Simulation summary

Compound  Space group  System  Theory  Calculated minimum vertical band gap [eV]  observed
zinc telluride  #216  -0.5% biaxial strain in the (001) plane  LAK  1.758  unstrained ZnTe (sphalerite, F-43m): band gap 2.2 eV
sphalerite-type cadmium(II) telluride  -  -2.4% biaxial strain in the (001) plane  B3LYP  1.525  unstrained CdTe (F-43m): band gap 1.45 eV (bulk)
ZnO  Fm-3m  on the lattice of NiO  PBEsol  3.271  unstrained ZnO (P63mc): band gap 3.34 eV
cuprous tetrachloroaluminate  #112  -  PBEsol0  5.297  optical gap 4.39 eV (powder, diffuse reflectance)
KLaHf2O6  #38  at 8 GPa  PW91  3.707  -
Bi3SbS3Te3  R3m  +1% uniaxial strain along [1-100]  PBE+D3(BJ)  0.479  -
ditantalum pentoxide  #65  -  PBE  2.786  Ta2O5 (Amm2): band gap 4.0 eV (powder, diffuse reflectance)
AlGa3O6  #8  -  PBE  2.807  Al0.5Ga1.5O3 (alloy, monoclinic beta, C2/m): band gap 5.15 eV (film, XPS energy loss onset)